DFT results

With r²SCAN+rVV10, we obtain for tetragonal AgCaCl6Rb2 [P4/mmm, tetragonal] a cell volume per atom of 28.2 Å3/atom.
Calculations on trigonal F8KTl3Zn2 [P-3m1, trigonal] with r2SCAN yield a cell volume per atom of 18.8 Å3/atom.
With r2SCAN, we obtain for rhombohedral AlAu4Mg2Sc [R-3m, rhombohedral] a cell volume per atom of 17.6 Å3/atom.
Calculations on orthorhombic Cu2Mg2Pt3 [Cmmm, orthorhombic] with r2SCAN yield a cell volume per atom of 14.5 Å3/atom.
With r²SCAN+rVV10, we obtain for trigonal Ag2Br9CdK3 [P-3m1, trigonal] a cell volume per atom of 30.7 Å3/atom.
Calculations on MoNiRhPt [I-4m2] with r2SCAN yield a cell volume per atom of 13.7 Å3/atom.
Calculations on orthorhombic Cl3CuKTl [Cmcm, orthorhombic] with r²SCAN+rVV10 yield a cell volume per atom of 25.2 Å3/atom.
Calculations on NH4Li2Be2F7 [Pnma] with r2SCAN yield a cell volume per atom of 9.1 Å3/atom. In experiments on NH4Li2Be2F7 (Pnma), the volume is 9.55 Å³/atom (diffraction).
With r2SCAN, we obtain for tetragonal La2Ni3PtSi4 [P-4m2, tetragonal] a cell volume per atom of 16.6 Å3/atom.
With r2SCAN, we obtain for monoclinic Ge4Ni5Sr2 [C2/m, monoclinic] a cell volume per atom of 17.6 Å3/atom.
With r2SCAN, we obtain for tetragonal Al2Co3Ir2Ti [P-4m2, tetragonal] a cell volume per atom of 13.0 Å3/atom.
Calculations on PdGaCrO6 [P42nm] with r2SCAN yield a cell volume per atom of 9.9 Å3/atom.
Calculations on trigonal K3O8RhV2 [P-3m1, trigonal] with r2SCAN yield a cell volume per atom of 14.5 Å3/atom.
With r²SCAN+rVV10, we obtain for Cs4Th2(P2S6)3 [P-1] a cell volume per atom of 27.1 Å3/atom.
With r²SCAN+rVV10, we obtain for Cs2BeTiS4 [Fddd] a cell volume per atom of 29.1 Å3/atom.
With r2SCAN, we obtain for monoclinic Ga7Mg3Pd4 [C2/m, monoclinic] a cell volume per atom of 17.1 Å3/atom.
With r2SCAN, we obtain for hexagonal IrRhTi [P63/mmc, hexagonal] a cell volume per atom of 14.3 Å3/atom.
With r2SCAN, we obtain for rhombohedral Mg2Rh3Sn2 [R-3m, rhombohedral] a cell volume per atom of 17.6 Å3/atom.
Calculations on tetragonal IrMg4Pd3 [P4/mmm, tetragonal] with r2SCAN yield a cell volume per atom of 15.3 Å3/atom.
Calculations on orthorhombic Ni3PtV2 [Pmm2, orthorhombic] with r2SCAN yield a cell volume per atom of 12.0 Å3/atom.
Calculations on Sr2Pd5As4 [Fmmm] with r2SCAN yield a cell volume per atom of 20.6 Å3/atom.
With r²SCAN+U, we obtain for Cu3Fe4V6O24 [P-1] a cell volume per atom of 12.4 Å3/atom. In experiments on it, the volume is 12.48 Å³/atom (diffraction).
With r2SCAN, we obtain for BaSr3Mg2 [P4mm] a cell volume per atom of 45.1 Å3/atom.
With r2SCAN, we obtain for monoclinic AuSe [C2/c, monoclinic] a cell volume per atom of 22.8 Å3/atom. When AuSe (C2/m) is measured, the volume is 23.02 Å³/atom (diffraction).